PBEsol+SOC predicts that CoLi7 (Fm-3m) (remark: not the ground state) has a total magnetic moment per atom of 0.09 μ_B/atom.
DFT-LDA gives IrCo2Cu2Al (Imm2) (at 12 GPa) a total magnetic moment per atom of 0.32 μ_B/atom.
r2SCAN+rVV10 gives Cu2CrSe4 (C2) a total magnetic moment per atom of 0.03 μ_B/atom.
r²SCAN predicts that Pd3Co (P63/mmc, No. 194) has a total magnetic moment per atom of 0.80 μ_B/atom. In the lab, Pd3Co (phase not stated) shows a saturation moment per atom of 0.85 μB (extrapolated to 0 K and infinite field, magnetic induction).
GGA-PBEsol predicts that kagome FeGe (+1.6% uniaxial strain along [11-20]) has a total magnetic moment per atom of 0.64 μ_B/atom. Measurements on unstrained FeGe (cubic B20, P213) find a saturation moment per atom of 0.5 μB.
GGA-PBEsol predicts that Fe8Si (I4/mmm, No. 139) (spins ferromagnetic) has a total magnetic moment per atom of 0.18 μ_B/atom.
HSE gives MnRuCoGa (R3m, No. 160) (on the lattice of MnRuIrGa) a total magnetic moment per atom of 0.30 μ_B/atom.
HSE predicts that Fe5Ir4 (I4/mmm, No. 139) (+2.4% shear strain between [110] and [001]) (remark: not the ground state) has a total magnetic moment per atom of 1.78 μ_B/atom.